Li3Lu2ScPt3Ge3 (Imm2, No. 44) was studied in PBE0-1/3+SOC, where its calculated VBM–CBM gap equals 2.04 eV.
Cu3Au-type TiPt3 (-1% uniaxial strain along [111]) was studied in PBEsol, where its minimum optical phonon frequency ω_min at the Γ point (imaginary modes negative) equals 104.0 cm^-1.
SrY2P (R-3m, No. 166) (on the lattice of CaY2P) was studied in PBEsol, where its basal-plane ρλ equals 18.02 10⁻¹⁶ Ω m² and its out-of-plane (c-axis) ρλ product equals 40.33 10⁻¹⁶ Ω m².
Within rMGGAC, litharge (PbO) (+3% uniaxial strain along [001]) is found to have a calculated direct band gap of 2.749 eV. In the lab, unstrained PbO (P4/nmm) shows a smallest direct gap of 2.84 eV (300 K, optical absorption).
LuNi2B2C (I4/mmm, No. 139) (+1% uniaxial strain along [001]) was studied in r²SCAN, where its cell volume per atom equals 10.5 A^3/atom.
Within PBEsol, Zr3SnO8 (Immm, No. 71) is found to have a calculated VBM–CBM gap of 2.52 eV.
GdGaO3 (R-3c, No. 167) was studied in TASK (remark: doubtful), where its mh* (harmonic average over directions) equals 1.723 m0.
Within r²SCAN, Mo3Rh2Co (P-6m2) (at 4 GPa) is found to have a minimum optical phonon frequency ω_min at the Γ point (imaginary modes negative) of 68.41 cm^-1.